orthorhombic PtK₂S₂ in Cmc2₁, orthorhombic by PET-OMat-S (machine-learned potential) → V/N 25.6 Å³ per atom [experimental value: PtK2S2 (Immm): volume 23.82 Å³/atom (diffraction)]
SbSBr in C2/m, at 4 GPa by HSE06+D3 (remark: without LO-TO splitting) → ω_max(Γ) 339 cm⁻¹
orthorhombic CuIrTi in Cmcm, orthorhombic by r2SCAN+D3(BJ)-ATM → N(E) within ~0.2 eV of E_F 0.680 states/eV per atom
cubic Co₄IrNb in F4̄3m, cubic by SOGGA → ΔH_f -0.19 eV atom⁻¹
monoclinic Al₂Cs₂P₂S in C2/m, monoclinic by PET-OMat-S (machine-learned potential) → bulk elastic modulus 25 GPa
orthorhombic Cd₂SrO₃ in Immm, orthorhombic by DFT-r2SCAN → ΔH_f -1.77 eV atom⁻¹
orthorhombic Al₅Ga₂P₇ in Imm2, orthorhombic by PET-OMat-S (machine-learned potential) → bulk elastic modulus 80 GPa
hexagonal PtSrP in P6₃/mmc, hexagonal by PBEsol+SOC → N(E) within ~0.2 eV of E_F 0.530 states/eV per atom
PbCdSSe in P63mc, on the lattice of HgCdSSe by DFT (LDA) (remark: without LO-TO splitting) → ω_max(Γ) 336 cm⁻¹
monoclinic Zn₃MgSe₃Te in Cm, monoclinic by DFT-r2SCAN → reciprocal of the direction-averaged inverse hole effective mass 0.339 mₑ, highest Γ-point phonon frequency of the simulation cell 304.2 cm⁻¹, mixing energy relative to Zn₄Se₃Te and Mg₄Se₃Te in the Cm structure 10.70 meV/atom
orthorhombic B₄PAsSb₂ in Pmm2, orthorhombic, external pressure of 4 GPa by DFT-PBEsol (remark: doubtful: the gap is so narrow that the bands may be crossed or inverted) → calculated VBM–CBM gap 0.10 eV
Zr4SiSn in I422 by DFT-r2SCAN → ρλ along the c-axis 14.81 10⁻¹⁶ Ω m²
orthorhombic ZnHgSTe in I2₁2₁2₁, orthorhombic by DFT (LDA) → V/N 25.6 Å³ per atom
orthorhombic Sn₃PbSe₃S in Amm2, orthorhombic by PET-OMat-S (machine-learned potential) → highest Γ-point phonon frequency of the simulation cell 174.0 cm⁻¹
hexagonal BaAgAs in P6̄m2, hexagonal by DFT (LDA) → N(E) within ~0.2 eV of E_F 0.230 states/eV per atom, average Fermi velocity 2.014 10⁵ m/s, shear modulus (VRH average) 33.06 GPa, VRH Young's modulus 83.50 GPa, c11 125.7 GPa, c12 49.93 GPa
tetragonal Al₃Cu₂Rh in P4/mmm, tetragonal by PET-OMat-S (machine-learned potential) → softest optical mode frequency at q = 0 (negative if unstable) 110.9 cm⁻¹
monoclinic Au₃Pt in C2/m, monoclinic by DFT-r2SCAN → V/N 16.9 Å³ per atom
cubic RuTaSb in F4̄3m, cubic by PET-OMat-S (machine-learned potential) → V/N 19.7 Å³ per atom
trigonal ScYRb₂S₄ in P3̄m1, trigonal by r2SCAN+D3(BJ) → average electron effective mass 0.76 mₑ
YRh2Sn in I4/mmm by PET-MAD-S 1.6 (machine-learned potential) (remark: doubtful: it relaxed to a cell whose proportions differ from the given one's by over 8%) → shear modulus (VRH average) 26.83 GPa, VRH Young's modulus 75.77 GPa, c11 203.5 GPa, c12 86.71 GPa, c13 138.2 GPa, c33 155.6 GPa
trigonal PbHfSe₃Te in P3m1, trigonal by rVV10 → mass density 7.226 g cm⁻³, nearest-neighbor distance averaged over all atoms 2.832 Å, cell parameter a 3.976 Å, c 12.59 Å, average Pb-site bond length (6 nearest neighbors) 2.873 Å
BaMg4Pb2Si in P4/mmm by r2SCAN+SOC → ΔH_f -0.36 eV atom⁻¹
tetragonal Pt₂PdFe in P4/mmm, tetragonal, [110] axis strained uniaxially by -0.75% by DFT-PBEsol (remark: doubtful) → average Fermi velocity 2.803 10⁵ m/s, degree of spin polarisation around E_F -45.78 %
tetragonal Hf₄CO₃ in P4/mmm, tetragonal, constrained to the Hf₄CN₃ lattice by HISS → N(E) within ~0.2 eV of E_F 0.334 states/eV per atom
rhombohedral InSbTe₃ in R3m, rhombohedral by r2SCAN+D3(BJ) → cell parameter a 4.275 Å, c 30.41 Å, mass density 6.411 g cm⁻³, nearest-neighbor distance averaged over all atoms 2.970 Å, shortest In–neighbor distance in the first coordination shell 2.885 Å, maximum distance from In to its first-shell neighbors 3.118 Å
rhombohedral Zn₃HgOTe₃ in R3m, rhombohedral by DFT (LDA) (remark: doubtful: it includes the strain energy of another functional's geometry) → ΔH_f -0.35 eV atom⁻¹
tetragonal Li₄Rh₂La in I4/mmm, tetragonal by DFT-HSE06 → V/N 15.8 Å³ per atom
orthorhombic Zn₂Cd₂S₃Se in Cmm2, orthorhombic by BEEF-vdW → isotropic aggregate V_S 2.161 km/s, θ_D^el 249.1 K
ZnSiN2 in I-42d by DFT-HSE06 → c13 171.5 GPa, c33 309.2 GPa, c44 185.5 GPa, Hill-averaged Poisson ratio 0.252, v_L (polycrystal) 8.876 km/s, isotropic aggregate V_S 5.111 km/s
rhombohedral InRbO₂ in R3̄m, rhombohedral by MACE-MPA-0 (machine-learned potential) → c44 30.32 GPa, Hill-averaged Poisson ratio 0.277, v_L (polycrystal) 4.648 km/s, isotropic aggregate V_S 2.579 km/s, θ_D^el 337.8 K
tetragonal SnTiO₄ in I4̄m2, tetragonal by PBEsol+U → static k value 17.9
C15 Co₂Nb in Fd3̄m, cubic, +3% axial strain along [111] at fixed cross-section by DFT-r2SCAN → softest optical mode frequency at q = 0 (negative if unstable) -81.65 cm⁻¹